Simulation summary

Calculations on Ti4PdZnGa10 in P4/mmm with r²SCAN yield a bulk modulus of 120 GPa.

With r²SCAN, we obtain for N₃₁Ti₂₉ in P-1 a bulk modulus of 282 GPa.

With r²SCAN+U, we obtain for ilmenite-type MnSnO3 in R-3 a bulk modulus of 158 GPa. Measurements on MnSnO3 (perovskite structure, Pnma) find a bulk modulus of 196 GPa (powder, isothermal, zero-pressure value from 7-20 GPa data, derivative assumed 4, static compression).

With PBEsol, we obtain for BeReTi₂ in Pmma a bulk modulus of 170 GPa.

Calculations on BaFO₄PZn in P1 with r²SCAN yield a bulk modulus of 56 GPa.

With r²SCAN, we obtain for K₂N₂O₅ in Pmn2₁ a bulk modulus of 19 GPa.

With PBEsol, we obtain for LiRu₃Ta₂ in P4/mmm a bulk modulus of 205 GPa.

Calculations on NZr in P6₃/mmc with r²SCAN yield a bulk modulus of 259 GPa. As measured, NZr (Fm-3m) has a bulk modulus of 248 GPa.